When Sn<sub>2</sub>GeSiO<sub>8</sub> (space group #6) (+3% biaxial strain in the (001) plane) is calculated with PBEsol, the lattice constant a is 4.639 Å, the lattice constant b is 3.106 Å, the unit-cell edge length c is 8.854 Å, the ρ<sub>calc</sub> is 6.067 g/cm3, the mean nearest-neighbor separation is 1.910 Å and the d<sub>min</sub>(Si–first shell) is 1.751 Å.
When Zr<sub>3</sub>Si<sub>3</sub>N<sub>8</sub> (space group #146) is calculated with mBJ, the CBM effective mass is 1.10 m₀.
When Ga<sub>3</sub>AlAs<sub>2</sub>Bi<sub>2</sub> (space group #156) is calculated with PET-MAD-S 1.6 (machine-learned potential) (remark: without LO-TO splitting), the maximum zone-center phonon frequency (no LO-TO splitting) is 312 cm^-1.
When a sheet of Sb2SeTe2 (+0.8% biaxial strain in its plane) is calculated with PBEsol (remark: doubtful), the ionization energy is 5.00 eV.
We ran PBEsol on FePd (space group #166) (-3% biaxial strain in the (0001) plane) and found that its lattice constant a is 2.599 Å, its unit-cell edge length c is 13.14 Å, its ρ<sub>calc</sub> is 10.51 g/cm3, its mean nearest-neighbor separation is 2.599 Å, its d<sub>min</sub>(Pd–first shell) is 2.599 Å and its first-shell Pd bond distance (max.) is 2.655 Å.
We ran HSE06@PBE on HfO<sub>2</sub> (space group #29) and found that its calculated electronic band gap is 6.37 eV. Experiment gives HfO2 (phase not stated) a band gap of 5.9 eV.
We ran HSEsol on BiTeCl (space group P63mc) and found that its calculated electronic band gap is 1.74 eV. Experimentally, it has a band gap of 0.77 eV (an absorption edge that doping may raise slightly, at 5 K, by infrared transmission, on thin flakes).
When wurtzite CdS (space group P63mc) is calculated with PBEsol, the enthalpy of formation is -0.65 eV atom⁻¹. Experimentally, CdS (P63mc) has a formation enthalpy of -162 kJ/mol (α (hexagonal), 298 K).
We ran PBE+D3(BJ) on cubic BAs (at 3 GPa) and found that its calculated electronic band gap is 1.17 eV. Experimentally, BAs (zincblende, F-43m) at ambient pressure has a band gap of 1.82 eV.
When GeBi<sub>2</sub>S<sub>2</sub>Te<sub>2</sub> (space group #119) (at 8 GPa) is calculated with PBEsol, the cell volume per atom is 25.7 Å³/atom.
We ran PBE on Sr<sub>2</sub>ZrSnO<sub>6</sub> (space group #123) (remark: doubtful) and found that its orientationally averaged effective hole mass (harmonic average) is 1.396 m₀.
When CdHgTe2 (space group P3m1) (-2% biaxial strain in the (0001) plane) is calculated with Stillinger-Weber (force field), the lowest optical phonon frequency at Γ (imaginary shown as negative) is 45.32 cm^-1.
When Hf<sub>3</sub>SSe<sub>5</sub> (space group #156) (at 2 GPa) is calculated with PET-OMAD-S+D3(BJ) (machine-learned potential), the lowest optical phonon frequency at Γ (imaginary shown as negative) is 31.91 cm^-1.
When In<sub>4</sub>NP<sub>2</sub>Sb (space group #115) is calculated with PBEsol, the cell volume per atom is 24.9 Å³/atom.
We ran PBE on GdCu5 (space group P6/mmm) (-1% biaxial strain in the (0001) plane) and found that its calculated electronic band gap is 0.00 eV.
When Sc<sub>5</sub>In<sub>2</sub>N<sub>7</sub> (space group #71) is calculated with PBEsol, the orientationally averaged effective hole mass (harmonic average) is 0.488 m₀.
We ran HSE06 on VNbO<sub>4</sub> (space group #65) (on the lattice of TaNbO4) and found that its net spin moment is 0.33 μ_B/atom.
When dhcp La (space group P63/mmc) (started as P63/mmc) is calculated with PBEsol, the bulk modulus B is 27 GPa. Experimentally, it has a bulk modulus of 27.9 GPa (4-layer polytype, CRC handbook value).
We ran LDA on PdPt<sub>2</sub>Ni (space group #47) (remark: doubtful) and found that its cell volume per atom is 13.5 Å³/atom.
When Li<sub>3</sub>Cu<sub>5</sub>O<sub>4</sub> (space group #5) (on the lattice of In3Cu5O4) is calculated with PBEsol (remark: doubtful: a control may not isolate what it is meant to, or may not be quite as described), the calculated electronic band gap is 1.40 eV.
When GeSi3C3Sn (space group Cm) is calculated with r2SCAN, the cell volume per atom is 13.8 Å³/atom.
We ran HSE06 on a 2D form of VOBr (+0.75% biaxial strain in its plane) (remark: doubtful: this k-mesh is coarse for a metal) and found that its ionization energy is 6.96 eV.
When Zn<sub>3</sub>STe<sub>2</sub> (space group #21) (-2.4% biaxial strain in the (001) plane) is calculated with Stillinger-Weber (force field), the cell volume per atom is 25.0 Å³/atom.
When ScTiGa<sub>2</sub>O<sub>6</sub> (space group #146) is calculated with PBEsol, the enthalpy of formation is -2.55 eV atom⁻¹.
We ran r²SCAN+rVV10 on TaMo3S8 (space group Imm2) (+1% uniaxial strain along [001]) (remark: doubtful) and found that its N(E) within ~0.4 eV of E<sub>F</sub> is 0.214 states/eV per atom.
When rocksalt MgSe (space group #225) is calculated with PBE, the CBM effective mass is 0.28 m₀.
When Nb<sub>2</sub>WMoS<sub>8</sub> (space group #25) (-1% biaxial strain in the (010) plane) is calculated with PBE+D3(BJ), the N(E) within ~0.4 eV of E<sub>F</sub> is 0.444 states/eV per atom, the E(ε) − E(0) is 3.025 meV/atom and the average in-plane normal stress (+ tensile, − compressive) is -2.621 GPa.
We ran LAK on ZrN (space group #194) (remark: doubtful) and found that its mean Fermi velocity ⟨v<sub>F</sub>⟩ is 4.549 10⁵ m/s.
We ran AM05 on MnNbP2 (space group P-3m1) and found that its cell volume per atom is 13.7 Å³/atom.
When Ge5SSeTe3 (space group Cm) (+3% [010] uniaxial strain) is calculated with PET-OMat-S (machine-learned potential), the cell volume per atom is 26.3 Å³/atom.
When HfTi<sub>3</sub>Si<sub>4</sub> (space group #6) is calculated with PBE, the N(E) within ~0.2 eV of E<sub>F</sub> is 0.303 states/eV per atom.
We ran PBEsol on Ta<sub>2</sub>S<sub>5</sub> (space group #25) and found that its ρ<sub>calc</sub> is 5.621 g/cm3, its mean nearest-neighbor separation is 2.336 Å, its lattice constant a is 4.654 Å, its lattice constant b is 8.843 Å, its unit-cell edge length c is 7.497 Å and its mean radius of the first coordination shell around the sulfur site is 2.403 Å.